Compound, Space group, System, Functional, Result, measured
cubic perovskite BaTiO3, -, +1% uniaxial deformation along [001], PET-MAD-S 1.6+D3(BJ) (machine-learned potential), volume per atom 13 Å^3/atom, unstrained BaTiO3 (Pm-3m): volume 12.87 Å³/atom (diffraction)
GeSi4C5, P3m1, on the lattice of SnSi4C5, DFT-PBE, "computed direct gap Eg,dir 2.864 eV", -
HfWTi2Si4, Pm, "ε_biax = +3% in the (001) plane, all other strains zero", DFT (LDA), density of states within about 0.2 eV of the Fermi energy 0.630 states/eV per atom, -
MoWTe4, -, "2D sheet, under an in-plane biaxial strain of +1.5%", optB88-vdW, E_strained − E_unstrained 5.507 meV per atom; average in-plane stress (tensile positive) 1.527 N/m, -